Relaxed structures from a DFT study of Fe on Ga's site in Ga2O3 (C2/m)

They can include metastable forms and reference structures, such as a clean host or a free molecule. Learned potentials proposed many of the starting structures, and made any amorphous part.

A periodic cell (FeGa63O96, charge +1, atomic moments summing to 1.9 μB), relaxed in r2SCAN:
160
Lattice="0 -12.1589 0 10.8679 0 5.6456 -2.7772 -6.0795 11.2817" pbc="T T T"
O -0.281 -10.647 1.368
O -0.294 -7.599 1.372
O -0.294 -4.555 1.372
O -0.282 -1.507 1.369
Ga 0.708 -12.156 1.697
Ga 0.698 -9.116 1.664
Ga 0.699 -6.076 1.665
Ga 0.698 -3.037 1.665
O 3.609 -10.719 2.161
O 3.555 -7.612 2.208
O 3.556 -4.548 2.209
O 3.61 -1.439 2.162
O 1.198 -9.129 3.432
O 1.181 -6.08 3.438
O 1.198 -3.032 3.433
O 1.203 -12.16 3.452
Ga 4.033 -10.659 3.984
Ga 4.034 -7.603 3.984
Ga 4.034 -4.56 3.984
Ga 4.033 -1.502 3.985
O 5.024 -9.135 4.239
O 5.023 -3.026 4.239
O 5.044 -12.16 4.257
O 5.031 -6.081 4.265
Ga 0.814 -13.682 4.605
Ga 6.948 -12.16 4.606
Ga 0.813 -10.638 4.605
Ga 6.94 -9.124 4.595
Ga 0.822 -7.602 4.596
Ga 6.943 -6.08 4.597
Ga 0.822 -4.56 4.596
Ga 6.938 -3.036 4.595
O 2.705 -13.677 5.285
O 8.83 -12.16 5.289
O 2.705 -10.641 5.285
O 8.83 -9.127 5.288
O 2.706 -7.6 5.296
O 8.83 -6.08 5.291
O 2.706 -4.561 5.296
O 8.829 -3.033 5.287
O 0.645 -12.159 5.998
O 6.774 -10.639 5.992
O 0.65 -9.121 5.995
O 6.772 -7.604 5.992
O 0.649 -6.08 6
O 6.771 -4.555 5.992
O 0.651 -3.04 5.995
O 6.773 -1.52 5.992
Ga 2.532 -12.159 6.691
Ga 8.665 -10.641 6.691
Ga 2.535 -9.117 6.691
Ga 8.66 -7.6 6.691
Ga 2.533 -6.08 6.69
Ga 8.66 -4.559 6.69
Ga 2.536 -3.043 6.691
Ga 8.664 -1.519 6.691
O -1.683 -13.681 7.023
O 4.442 -12.156 7.011
O -1.684 -10.632 7.023
O 4.443 -9.116 7.016
O -1.681 -7.595 7.035
O 4.441 -6.077 7.027
O -1.681 -4.559 7.035
O 4.443 -3.039 7.016
Ga -0.681 -15.197 7.305
Ga 5.439 -13.676 7.306
Ga -0.69 -12.156 7.305
Ga 5.44 -10.636 7.305
Ga -0.681 -9.115 7.305
Ga 5.442 -7.596 7.306
Ga -0.678 -6.076 7.313
Ga 5.442 -4.556 7.307
O 2.174 -13.681 7.846
O 8.305 -12.16 7.848
O 2.174 -10.639 7.846
O 8.308 -9.123 7.848
O 8.308 -3.037 7.849
O 2.167 -7.598 7.857
O 8.304 -6.08 7.851
O 2.167 -4.563 7.857
O -0.188 -15.202 9.083
O 5.911 -13.682 9.082
O -0.206 -12.159 9.078
O 5.911 -10.639 9.081
O -0.188 -9.118 9.083
O 5.913 -7.603 9.083
O -0.213 -6.08 9.105
O 5.913 -4.559 9.084
Ga 2.651 -13.683 9.618
Ga 8.774 -12.164 9.625
Ga 2.651 -10.644 9.618
Ga 8.776 -9.123 9.625
Ga 2.664 -7.594 9.619
Ga 8.786 -6.084 9.625
Ga 2.663 -4.573 9.619
Ga 8.776 -3.045 9.626
O 3.637 -15.207 9.923
O 9.778 -13.682 9.908
O 3.645 -12.163 9.912
O 9.777 -10.644 9.908
O 3.638 -9.118 9.922
O 9.781 -7.607 9.913
O 3.655 -6.083 9.93
O 9.781 -4.56 9.913
Ga -0.57 -16.704 10.227
Ga 5.555 -15.199 10.242
Ga -0.569 -13.675 10.234
Ga 5.556 -12.161 10.24
Ga -0.568 -10.644 10.235
Ga 5.556 -9.122 10.242
Ga -0.568 -7.616 10.228
Ga 5.57 -6.081 10.236
O 7.44 -15.207 10.938
O 1.315 -13.686 10.931
O 7.442 -12.161 10.937
O 1.316 -10.632 10.932
O 7.44 -9.114 10.937
O 7.448 -6.081 10.937
O 1.327 -16.764 10.968
O 1.328 -7.556 10.969
O -0.73 -15.22 11.642
O 5.383 -13.683 11.642
O -0.738 -12.16 11.638
O 5.384 -10.637 11.641
O -0.729 -9.098 11.643
O 5.373 -7.588 11.646
O 5.373 -4.573 11.647
O -0.656 -6.08 11.702
Ga 1.148 -15.187 12.32
Ga 7.273 -13.682 12.337
Ga 1.141 -12.159 12.336
Ga 7.273 -10.638 12.337
Ga 1.151 -9.131 12.321
Ga 7.275 -7.598 12.338
Fe 1.158 -6.079 12.284
Ga 7.276 -4.563 12.338
O 2.974 -6.078 12.627
O 3.042 -15.196 12.66
O 3.046 -12.157 12.661
O 3.044 -9.118 12.659
Ga 4.039 -16.706 12.941
Ga 4.05 -13.673 12.948
Ga 4.051 -10.64 12.948
Ga 4.04 -7.606 12.941
O 6.914 -15.205 13.497
O 6.914 -12.16 13.496
O 6.914 -9.115 13.498
O 6.915 -6.081 13.497
O 4.508 -16.732 14.706
O 4.52 -13.683 14.721
O 4.519 -10.635 14.721
O 4.508 -7.587 14.707
Ga 7.393 -15.207 15.269
Ga 7.393 -12.164 15.268
Ga 7.394 -9.121 15.27
Ga 7.39 -6.085 15.267
O 8.398 -16.73 15.572
O 8.394 -13.687 15.556
O 8.395 -10.64 15.556
O 8.399 -7.597 15.572

A periodic cell (FeGa63O96, atomic moments summing to 4.8 μB), relaxed in r2SCAN:
160
Lattice="0 -12.1589 0 10.8679 0 5.6456 -2.7772 -6.0795 11.2817" pbc="T T T"
O -0.301 -10.632 1.378
O -0.299 -7.595 1.377
O -0.298 -4.558 1.377
O -0.301 -1.521 1.378
Ga 0.692 -12.155 1.657
Ga 0.7 -9.113 1.663
Ga 0.702 -6.076 1.662
Ga 0.7 -3.038 1.663
O 3.558 -10.618 2.224
O 3.565 -7.598 2.205
O 3.565 -4.561 2.205
O 3.557 -1.541 2.225
O 1.177 -12.159 3.432
O 1.175 -9.12 3.436
O 1.178 -6.079 3.436
O 1.175 -3.039 3.436
Ga 4.041 -10.634 3.998
Ga 4.037 -7.602 3.978
Ga 4.038 -4.564 3.978
Ga 4.042 -1.53 3.997
O 5.037 -12.161 4.262
O 5.041 -9.117 4.275
O 5.036 -6.082 4.267
O 5.041 -3.046 4.274
Ga 0.816 -13.679 4.594
Ga 6.948 -12.159 4.6
Ga 0.816 -10.639 4.594
Ga 6.949 -9.116 4.601
Ga 0.817 -7.6 4.595
Ga 6.945 -6.08 4.599
Ga 0.817 -4.56 4.595
Ga 6.949 -3.044 4.602
O 2.702 -13.677 5.294
O 8.833 -12.159 5.295
O 2.702 -10.64 5.295
O 8.832 -9.118 5.295
O 2.705 -7.601 5.288
O 8.831 -6.08 5.293
O 2.705 -4.558 5.288
O 8.833 -3.042 5.295
O 0.645 -12.159 5.992
O 6.772 -10.639 5.998
O 0.645 -9.119 5.994
O 6.774 -7.598 5.998
O 0.647 -6.079 5.992
O 6.774 -4.561 5.999
O 0.645 -3.039 5.993
O 6.772 -1.52 5.998
Ga 2.528 -12.158 6.694
Ga 8.66 -10.638 6.692
Ga 2.529 -9.118 6.691
Ga 8.661 -7.598 6.693
Ga 2.532 -6.079 6.687
Ga 8.661 -4.56 6.693
Ga 2.53 -3.04 6.691
Ga 8.66 -1.52 6.692
O -1.687 -13.675 7.014
O 4.441 -12.156 7.016
O -1.687 -10.636 7.014
O 4.44 -9.118 7.019
O -1.684 -7.595 7.014
O 4.441 -6.077 7.019
O -1.684 -4.558 7.014
O 4.441 -3.035 7.019
Ga -0.689 -15.195 7.303
Ga 5.44 -13.675 7.309
Ga -0.69 -12.155 7.302
Ga 5.44 -10.636 7.309
Ga -0.689 -9.116 7.303
Ga 5.439 -7.596 7.306
Ga -0.685 -6.076 7.304
Ga 5.439 -4.556 7.306
O 2.172 -13.679 7.85
O 2.174 -7.598 7.847
O 2.174 -4.561 7.846
O 8.3 -12.159 7.851
O 2.172 -10.639 7.851
O 8.299 -9.118 7.851
O 8.3 -6.08 7.852
O 8.299 -3.04 7.851
O -0.219 -15.196 9.075
O 5.917 -13.678 9.08
O -0.215 -12.159 9.075
O 5.917 -10.64 9.081
O -0.218 -9.122 9.075
O 5.915 -7.598 9.079
O -0.205 -6.08 9.074
O 5.915 -4.56 9.078
Ga 2.65 -13.684 9.623
Ga 8.775 -12.163 9.624
Ga 2.65 -10.642 9.623
Ga 8.778 -9.123 9.623
Ga 2.644 -7.606 9.622
Ga 8.778 -6.083 9.624
Ga 2.644 -4.56 9.622
Ga 8.778 -3.043 9.624
O 3.65 -15.201 9.909
O 9.775 -13.681 9.91
O 3.648 -12.162 9.908
O 9.775 -10.643 9.91
O 3.65 -9.123 9.91
O 9.776 -7.603 9.91
O 3.641 -6.082 9.915
O 9.776 -4.563 9.91
Ga -0.572 -16.721 10.235
Ga 5.558 -15.199 10.237
Ga -0.574 -13.679 10.234
Ga 5.556 -12.159 10.24
Ga -0.574 -10.639 10.234
Ga 5.559 -9.119 10.237
Ga -0.572 -7.598 10.236
Ga 5.554 -6.079 10.238
O 1.308 -16.689 10.922
O 7.445 -15.198 10.933
O 1.314 -13.673 10.929
O 7.442 -12.159 10.934
O 1.315 -10.644 10.93
O 7.445 -9.121 10.932
O 1.309 -7.63 10.922
O 7.444 -6.08 10.931
O -0.743 -15.196 11.637
O 5.385 -13.68 11.638
O -0.743 -12.158 11.633
O 5.385 -10.638 11.638
O -0.742 -9.121 11.638
O 5.392 -7.601 11.635
O -0.765 -6.079 11.62
O 5.391 -4.557 11.635
Ga 1.148 -15.191 12.317
Ga 7.272 -13.679 12.332
Ga 1.144 -12.159 12.328
Ga 7.272 -10.639 12.332
Ga 1.15 -9.126 12.318
Ga 7.277 -7.599 12.33
Ga 7.277 -4.56 12.33
Fe 1.15 -6.08 12.375
O 3.057 -15.2 12.665
O 3.054 -12.157 12.659
O 3.058 -9.113 12.666
O 3.079 -6.077 12.672
Ga 4.052 -13.675 12.948
Ga 4.052 -10.637 12.948
Ga 4.071 -16.711 12.952
Ga 4.073 -7.601 12.953
O 6.912 -15.2 13.49
O 6.911 -12.159 13.491
O 6.911 -9.118 13.49
O 6.913 -6.08 13.491
O 4.532 -16.716 14.728
O 4.529 -13.678 14.721
O 4.529 -10.64 14.721
O 4.533 -7.603 14.728
Ga 7.388 -15.202 15.264
Ga 7.386 -12.163 15.264
Ga 7.388 -9.123 15.264
Ga 7.391 -6.084 15.266
O 8.385 -16.72 15.549
O 8.386 -7.605 15.549
O 8.384 -13.681 15.552
O 8.384 -10.643 15.552

A periodic cell (FeGa63O96, charge +2, atomic moments summing to 2.9 μB), relaxed in r2SCAN:
160
Lattice="0 -12.1589 0 10.8679 0 5.6456 -2.7772 -6.0795 11.2817" pbc="T T T"
O -0.282 -10.643 1.367
O -0.286 -7.6 1.369
O -0.286 -4.554 1.369
O -0.283 -1.514 1.367
Ga 0.682 -12.158 1.708
Ga 0.699 -9.116 1.67
Ga 0.703 -6.077 1.666
Ga 0.699 -3.038 1.671
O 3.623 -10.766 2.161
O 3.555 -7.614 2.211
O 3.555 -4.543 2.21
O 3.623 -1.393 2.161
O 1.218 -12.16 3.449
O 1.217 -9.135 3.432
O 1.192 -6.08 3.437
O 1.217 -3.025 3.433
Ga 4.045 -10.655 4.028
Ga 4.032 -7.597 3.989
Ga 4.032 -4.564 3.988
Ga 4.045 -1.505 4.027
O 5.052 -12.16 4.241
O 5.024 -9.134 4.225
O 5.024 -3.026 4.225
O 5.032 -6.08 4.263
Ga 0.81 -13.681 4.609
Ga 6.961 -12.159 4.615
Ga 0.81 -10.639 4.607
Ga 6.946 -9.12 4.598
Ga 0.827 -7.602 4.595
Ga 6.947 -6.081 4.596
Ga 0.827 -4.559 4.596
Ga 6.945 -3.041 4.599
O 2.704 -13.675 5.289
O 8.833 -12.16 5.293
O 2.704 -10.642 5.289
O 8.829 -9.127 5.289
O 2.709 -7.6 5.3
O 8.833 -6.08 5.29
O 2.71 -4.559 5.299
O 8.829 -3.033 5.289
O 0.647 -12.159 5.997
O 6.769 -10.638 5.989
O 0.656 -9.122 5.994
O 6.773 -7.604 5.989
O 0.656 -6.08 6
O 6.773 -4.555 5.989
O 0.657 -3.039 5.995
O 6.769 -1.521 5.989
Ga 2.527 -12.159 6.699
Ga 8.661 -10.637 6.694
Ga 2.535 -9.113 6.695
Ga 8.664 -7.599 6.692
Ga 2.536 -6.08 6.687
Ga 8.664 -4.56 6.692
Ga 2.537 -3.046 6.694
Ga 8.66 -1.522 6.695
O -1.679 -13.684 7.029
O 4.442 -12.155 7
O -1.681 -10.63 7.028
O 4.442 -9.115 7.013
O -1.673 -7.594 7.042
O 4.44 -6.076 7.034
O -1.673 -4.559 7.043
O 4.444 -3.038 7.014
Ga -0.673 -15.197 7.307
Ga 5.44 -13.674 7.309
Ga -0.691 -12.156 7.302
Ga 5.44 -10.635 7.309
Ga -0.675 -9.115 7.304
Ga 5.446 -7.596 7.305
Ga -0.671 -6.076 7.31
Ga 5.446 -4.556 7.305
O 2.174 -13.683 7.846
O 8.306 -12.159 7.847
O 2.173 -10.636 7.846
O 8.307 -9.121 7.849
O 8.307 -3.039 7.849
O 2.165 -7.593 7.862
O 8.31 -6.08 7.851
O 2.165 -4.567 7.862
O -0.175 -15.206 9.091
O 5.908 -13.681 9.084
O -0.197 -12.159 9.075
O 5.908 -10.639 9.084
O -0.177 -9.114 9.088
O 5.91 -7.604 9.084
O -0.216 -6.079 9.111
O 5.912 -4.556 9.084
Ga 2.66 -13.681 9.613
Ga 8.768 -12.163 9.627
Ga 2.66 -10.643 9.613
Ga 8.779 -9.123 9.625
Ga 2.684 -7.587 9.61
Ga 8.797 -6.084 9.623
Ga 2.683 -4.575 9.611
Ga 8.78 -3.045 9.626
O 3.635 -15.208 9.937
O 9.78 -13.679 9.905
O 3.646 -12.161 9.913
O 9.78 -10.646 9.905
O 3.635 -9.114 9.934
O 9.79 -7.609 9.912
O 9.79 -4.558 9.912
O 3.663 -6.081 9.957
Ga -0.586 -16.703 10.217
Ga 5.563 -15.198 10.243
Ga -0.565 -13.672 10.227
Ga 5.558 -12.161 10.245
Ga -0.566 -10.647 10.226
Ga 5.563 -9.123 10.243
Ga -0.585 -7.617 10.213
Ga 5.587 -6.081 10.234
O 7.445 -15.207 10.94
O 1.321 -13.689 10.928
O 7.44 -12.161 10.942
O 1.32 -10.63 10.927
O 7.444 -9.114 10.939
O 7.458 -6.081 10.937
O 1.333 -16.813 10.977
O 1.334 -7.508 10.977
O 5.38 -13.687 11.645
O -0.731 -12.159 11.635
O 5.38 -10.634 11.645
O 5.38 -7.588 11.646
O 5.38 -4.573 11.646
O -0.706 -15.242 11.657
O -0.706 -9.076 11.656
O -0.66 -6.079 11.714
Ga 1.158 -15.153 12.304
Ga 7.275 -13.683 12.341
Ga 1.14 -12.158 12.337
Ga 7.274 -10.638 12.341
Ga 1.158 -9.165 12.301
Ga 7.287 -7.6 12.338
Fe 1.16 -6.08 12.312
Ga 7.287 -4.563 12.339
O 2.982 -6.08 12.642
O 3.031 -15.21 12.665
O 3.041 -12.158 12.66
O 3.032 -9.107 12.662
Ga 4.067 -16.7 12.946
Ga 4.048 -13.674 12.948
Ga 4.048 -10.642 12.948
Ga 4.068 -7.617 12.946
O 6.915 -15.208 13.499
O 6.918 -12.161 13.5
O 6.914 -9.114 13.5
O 6.915 -6.082 13.495
O 4.509 -16.734 14.711
O 4.515 -13.686 14.718
O 4.515 -10.633 14.718
O 4.509 -7.586 14.711
Ga 7.391 -15.204 15.27
Ga 7.4 -12.164 15.272
Ga 7.39 -9.124 15.27
Ga 7.384 -6.085 15.265
O 8.394 -16.73 15.577
O 8.403 -13.689 15.562
O 8.403 -10.637 15.561
O 8.394 -7.597 15.576

A periodic cell (FeGa31O48, charge +2, net moment 3 μB), relaxed in HSE06 with forces of up to 0.15 eV/Å left:
80
Lattice="7.5168 1.5199 -5.6385 -6.1282 7.5993 -0.0024 4.7396 7.5993 5.6432" pbc="T T T"
O 3.455 6.118 -5.277
Ga 5.308 3.026 -4.599
Ga 5.323 6.023 -4.637
O 7.224 3.033 -4.272
O 1.102 7.606 -4.266
Ga 8.204 4.555 -3.977
Ga 2.086 6.082 -3.986
Ga 2.062 9.12 -3.935
O 5.026 7.733 -3.493
O 4.951 1.511 -3.433
O 4.96 4.566 -3.45
O 2.572 3.043 -2.194
O 2.579 6.097 -2.215
O 8.657 7.601 -2.215
O 2.571 9.127 -2.188
O 2.554 12.15 -2.212
Ga 5.419 4.556 -1.674
Ga -0.663 6.089 -1.682
Ga -0.678 9.101 -1.682
Ga 5.444 7.615 -1.615
Ga 5.438 10.619 -1.609
O 0.293 4.562 -1.36
O 6.404 6.084 -1.426
O 0.305 7.6 -1.352
O 6.434 9.118 -1.388
O 0.267 10.632 -1.366
O 6.407 12.148 -1.416
Ga 2.176 1.541 -1.07
Ga 2.208 4.579 -1.061
Ga 8.324 6.075 -1.045
Ga 2.214 7.603 -1.041
Ga 8.341 9.11 -1.035
Ga 2.188 10.645 -1.035
O 4.085 4.554 -0.362
O 4.091 7.602 -0.359
O 10.214 9.117 -0.354
O 4.083 10.633 -0.36
O 4.082 13.677 -0.356
O -2.023 6.174 -0.32
O -2.027 9.018 -0.312
O 2.063 3 0.379
O 2.028 6.082 0.364
O -4.007 7.597 0.439
O 8.155 7.592 0.359
O 2.022 9.108 0.367
O 8.165 10.648 0.351
O 2.026 12.153 0.355
Fe -2.19 7.595 1.021
Ga -2.198 10.692 1.019
Ga 3.926 12.162 1.05
Ga 3.921 15.193 1.039
Ga 3.928 6.088 1.062
Ga 3.929 9.122 1.063
O -0.38 7.593 1.342
O -0.31 4.559 1.357
O 5.837 6.078 1.378
O 5.845 9.122 1.382
O -0.318 10.633 1.377
O 5.847 12.161 1.37
Ga 0.701 6.056 1.659
Ga 6.827 7.599 1.675
Ga 0.695 9.134 1.655
Ga 6.836 10.641 1.666
Ga 0.694 12.159 1.658
O -2.49 8.975 2.149
O 3.567 4.551 2.209
O 3.578 7.6 2.207
O 3.578 10.642 2.202
O 3.572 13.681 2.212
O 1.142 9.098 3.418
O 1.171 12.15 3.437
O 1.14 15.196 3.471
Ga 4.03 7.597 3.98
Ga 4.049 10.639 3.968
Ga -2.102 12.159 3.985
O 5.026 9.113 4.289
O -1.106 13.679 4.286
Ga 0.809 10.617 4.576
Ga 0.786 13.652 4.563
O 2.7 10.645 5.262

A periodic cell (FeGa31O48, charge +1, net moment 2 μB), relaxed in HSE06 with forces of up to 0.16 eV/Å left:
80
Lattice="7.5168 1.5199 -5.6385 -6.1282 7.5993 -0.0024 4.7396 7.5993 5.6432" pbc="T T T"
O 3.435 6.095 -5.282
Ga 5.317 3.036 -4.596
Ga 5.318 6.065 -4.611
O 7.235 3.028 -4.27
O 1.11 7.609 -4.269
Ga 8.211 4.555 -3.976
Ga 2.086 6.081 -3.981
Ga 2.093 9.119 -3.946
O 5.017 7.685 -3.487
O 4.962 1.517 -3.434
O 4.968 4.568 -3.444
O 2.565 3.042 -2.199
O 2.564 6.089 -2.207
O 8.654 7.606 -2.215
O 2.561 9.123 -2.185
O 2.551 12.153 -2.206
Ga 5.421 4.561 -1.666
Ga -0.685 6.084 -1.671
Ga 5.429 7.615 -1.66
Ga -0.692 9.109 -1.67
Ga 5.425 10.619 -1.659
O 0.29 4.561 -1.368
O 6.405 6.088 -1.403
O 0.295 7.598 -1.367
O 6.423 9.118 -1.373
O 0.274 10.636 -1.37
O 6.407 12.145 -1.401
Ga 2.195 1.536 -1.058
Ga 2.202 4.569 -1.049
Ga 8.322 6.08 -1.047
Ga 2.205 7.6 -1.037
Ga 8.33 9.114 -1.035
Ga 2.19 10.642 -1.034
O 4.084 4.555 -0.358
O 4.092 7.599 -0.364
O 10.216 9.118 -0.358
O 4.087 10.633 -0.365
O 4.087 13.682 -0.361
O -2.027 6.128 -0.325
O -2.029 9.065 -0.32
O 2.047 3.019 0.366
O 2.021 6.086 0.368
O -4.001 7.596 0.427
O 8.162 7.595 0.363
O 2.018 9.108 0.372
O 8.167 10.644 0.358
O 2.033 12.157 0.357
Fe -2.192 7.595 0.993
Ga -2.2 10.651 1.038
Ga 3.929 12.158 1.045
Ga 3.929 15.198 1.042
Ga 3.927 6.08 1.053
Ga 3.928 9.117 1.052
O -0.383 7.595 1.336
O -0.299 4.553 1.363
O 5.839 6.079 1.381
O 5.843 9.119 1.385
O -0.302 10.642 1.374
O 5.843 12.16 1.372
Ga 0.679 6.069 1.657
Ga 6.828 7.599 1.674
Ga 0.676 9.124 1.657
Ga 6.832 10.64 1.665
Ga 0.7 12.16 1.662
O 3.574 4.55 2.207
O 3.585 7.596 2.205
O -2.499 9.026 2.151
O 3.584 10.637 2.203
O 3.581 13.68 2.207
O 1.139 9.102 3.422
O 1.172 12.151 3.439
O 1.151 15.196 3.463
Ga 4.037 7.596 3.98
Ga 4.046 10.634 3.975
Ga -2.091 12.157 3.98
O 5.034 9.111 4.285
O -1.096 13.678 4.281
Ga 0.807 10.623 4.587
Ga 0.806 13.656 4.58
O 2.701 10.641 5.272

A periodic cell (FeGa31O48, net moment 5 μB), relaxed in HSE06 with forces of up to 0.12 eV/Å left:
80
Lattice="7.5168 1.5199 -5.6385 -6.1282 7.5993 -0.0024 4.7396 7.5993 5.6432" pbc="T T T"
O 3.425 6.076 -5.278
Ga 5.315 3.036 -4.598
Ga 5.321 6.069 -4.605
O 7.224 3.042 -4.265
O 1.094 7.593 -4.267
Ga 8.216 4.559 -3.974
Ga 2.086 6.076 -3.98
Ga 2.076 9.117 -3.984
O 4.969 1.516 -3.441
O 4.97 4.554 -3.441
O 4.965 7.577 -3.421
O 2.542 3.041 -2.205
O 2.542 6.08 -2.205
O 8.681 7.594 -2.195
O 2.547 9.116 -2.21
O 2.55 12.156 -2.203
Ga 5.432 4.556 -1.669
Ga -0.703 6.074 -1.667
Ga -0.703 9.121 -1.668
Ga 5.434 7.589 -1.647
Ga 5.433 10.644 -1.648
O 0.291 4.557 -1.376
O 6.424 6.072 -1.37
O 0.281 7.598 -1.372
O 6.417 9.117 -1.383
O 0.292 10.637 -1.38
O 6.42 12.161 -1.37
Ga 2.2 1.518 -1.045
Ga 2.201 4.559 -1.048
Ga 8.332 6.074 -1.04
Ga 2.196 7.598 -1.049
Ga 8.33 9.118 -1.044
Ga 2.201 10.636 -1.049
O 4.094 4.564 -0.366
O -2.043 6.046 -0.374
O 4.09 7.599 -0.359
O -2.043 9.148 -0.375
O 10.22 9.116 -0.359
O 4.091 10.637 -0.358
O 4.093 13.675 -0.363
O -4.116 7.598 0.343
O 2.035 3.041 0.362
O 2.041 6.077 0.357
O 8.165 7.598 0.362
O 2.04 9.121 0.355
O 8.162 10.636 0.361
O 2.037 12.155 0.362
Ga 3.931 6.082 1.042
Ga 3.929 9.118 1.046
Ga -2.197 10.647 1.03
Ga 3.926 12.157 1.047
Ga 3.927 15.194 1.043
Fe -2.195 7.597 1.079
O -0.286 4.562 1.378
O 5.84 6.081 1.373
O -0.264 7.598 1.383
O 5.84 9.117 1.37
O -0.288 10.635 1.372
O 5.836 12.156 1.374
Ga 0.717 6.074 1.667
Ga 6.83 7.599 1.667
Ga 0.715 9.124 1.665
Ga 6.827 10.638 1.665
Ga 0.696 12.158 1.661
O 3.583 4.563 2.197
O 3.579 7.6 2.203
O -2.552 9.139 2.215
O 3.579 10.637 2.204
O 3.58 13.676 2.202
O 1.161 9.12 3.441
O 1.153 12.155 3.435
O 1.165 15.197 3.437
Ga 4.042 7.598 3.977
Ga 4.042 10.638 3.977
Ga -2.089 12.158 3.97
O 5.029 9.118 4.262
O -1.101 13.676 4.26
Ga 0.812 10.64 4.596
Ga 0.811 13.677 4.595
O 2.703 10.634 5.279

A periodic cell (FeGa31O48, charge -1, net moment 4 μB), relaxed in HSE06:
80
Lattice="7.5168 1.5199 -5.6385 -6.1282 7.5993 -0.0024 4.7396 7.5993 5.6432" pbc="T T T"
O 3.407 6.047 -5.286
Ga 5.328 3.03 -4.599
Ga 5.319 6.076 -4.591
O 7.238 3.038 -4.258
O 1.105 7.595 -4.264
Ga 8.23 4.557 -3.968
Ga 2.094 6.076 -3.974
Ga 2.107 9.116 -3.989
O 4.98 1.513 -3.446
O 4.974 4.531 -3.439
O 4.894 7.473 -3.389
O 2.529 3.048 -2.217
O 2.52 6.076 -2.195
O 8.688 7.593 -2.186
O 2.541 9.113 -2.203
O 2.541 12.164 -2.191
Ga 5.436 4.561 -1.667
Ga -0.715 6.07 -1.661
Ga 5.418 7.582 -1.672
Ga -0.708 9.133 -1.664
Ga 5.419 10.647 -1.679
O 0.291 4.556 -1.385
O 0.27 7.6 -1.378
O 6.404 9.115 -1.38
O 0.305 10.644 -1.382
O 6.423 12.157 -1.357
O 6.427 6.073 -1.346
Ga 2.216 1.518 -1.039
Ga 2.197 4.555 -1.043
Ga 8.331 6.078 -1.035
Ga 2.186 7.598 -1.042
Ga 8.321 9.119 -1.048
Ga 2.207 10.637 -1.047
O 4.097 4.584 -0.368
O -2.052 5.949 -0.406
O 4.087 7.604 -0.353
O 10.228 9.112 -0.362
O -2.05 9.246 -0.413
O 4.095 10.638 -0.352
O 4.101 13.675 -0.364
O 2.017 3.065 0.347
O -4.154 7.596 0.297
O 2.041 6.08 0.357
O 8.172 7.6 0.365
O 2.044 9.129 0.357
O 8.164 10.623 0.363
O 2.043 12.161 0.368
Ga 3.933 6.089 1.036
Ga 3.931 9.12 1.042
Ga -2.201 10.639 1.036
Ga 3.932 12.156 1.046
Ga 3.94 15.195 1.043
Fe -2.195 7.596 1.061
O -0.276 4.555 1.39
O 5.845 6.085 1.376
O -0.22 7.598 1.397
O 5.841 9.115 1.371
O -0.279 10.639 1.372
O 5.836 12.158 1.375
Ga 0.715 6.075 1.673
Ga 6.836 7.601 1.668
Ga 0.714 9.121 1.67
Ga 6.824 10.639 1.658
Ga 0.697 12.159 1.662
O 3.588 4.583 2.193
O 3.585 7.605 2.206
O -2.625 9.241 2.243
O 3.584 10.637 2.206
O 3.588 13.677 2.196
O 1.168 9.124 3.45
O 1.145 12.147 3.43
O 1.184 15.197 3.428
Ga 4.055 7.595 3.98
Ga 4.042 10.638 3.984
Ga -2.08 12.15 3.963
O 5.034 9.121 4.251
O -1.094 13.669 4.25
Ga 0.811 10.64 4.602
Ga 0.827 13.676 4.606
O 2.708 10.611 5.285

A periodic cell (FeGa31O48, charge +3), relaxed in HSE06 with forces of up to 0.23 eV/Å left:
80
Lattice="7.5168 1.5199 -5.6385 -6.1282 7.5993 -0.0024 4.7396 7.5993 5.6432" pbc="T T T"
O 3.441 6.096 -5.288
Ga 5.322 3.042 -4.611
Ga 5.319 6.074 -4.632
O 7.24 3.03 -4.293
O 1.114 7.617 -4.291
Ga 8.216 4.561 -3.991
Ga 2.093 6.085 -3.995
Ga 2.118 9.124 -3.972
O 5.024 7.698 -3.488
O 4.973 1.522 -3.432
O 4.973 4.572 -3.446
O 2.568 3.038 -2.215
O 2.567 6.085 -2.218
O 8.66 7.612 -2.23
O 2.56 9.127 -2.199
O 2.553 12.158 -2.215
Ga 5.424 4.562 -1.663
Ga -0.683 6.086 -1.656
Ga 5.43 7.618 -1.664
Ga -0.689 9.11 -1.655
Ga 5.428 10.614 -1.663
O 0.299 4.562 -1.368
O 6.412 6.09 -1.394
O 0.304 7.599 -1.364
O 6.441 9.116 -1.361
O 0.282 10.64 -1.365
O 6.42 12.139 -1.396
Ga 2.207 4.568 -1.053
Ga 2.215 1.531 -1.047
Ga 8.331 6.082 -1.047
Ga 2.208 7.602 -1.046
Ga 8.347 9.115 -1.032
Ga 2.194 10.644 -1.036
O 4.082 4.554 -0.365
O 4.09 7.601 -0.37
O 10.224 9.12 -0.363
O 4.088 10.633 -0.37
O 4.09 13.683 -0.366
O -2.023 6.131 -0.324
O -2.024 9.064 -0.318
O 2.051 3.021 0.359
O 2.029 6.093 0.361
O -3.986 7.598 0.406
O 8.171 7.595 0.356
O 2.023 9.109 0.365
O 8.178 10.646 0.35
O 2.039 12.159 0.351
Ga 3.921 6.075 1.038
Fe -2.181 7.598 1.007
Ga 3.92 9.119 1.034
Ga -2.205 10.642 1.02
Ga 3.927 12.163 1.03
Ga 3.933 15.201 1.029
O -0.391 7.599 1.312
O -0.302 4.554 1.354
O 5.834 6.084 1.358
O 5.84 9.125 1.351
O -0.309 10.647 1.365
O 5.842 12.165 1.351
Ga 0.676 6.07 1.636
Ga 0.67 9.129 1.636
Ga 6.836 10.646 1.648
Ga 0.697 12.162 1.646
Ga 6.83 7.603 1.655
O 3.578 4.549 2.207
O 3.594 7.598 2.207
O -2.505 9.018 2.155
O 3.594 10.638 2.201
O 3.59 13.684 2.207
O 1.148 9.098 3.405
O 1.176 12.154 3.424
O 1.157 15.197 3.441
Ga 4.055 7.594 3.987
Ga 4.059 10.636 3.981
Ga -2.08 12.151 3.983
O 5.049 9.111 4.287
O -1.082 13.673 4.289
Ga 0.819 10.626 4.582
Ga 0.827 13.663 4.59
O 2.704 10.645 5.263
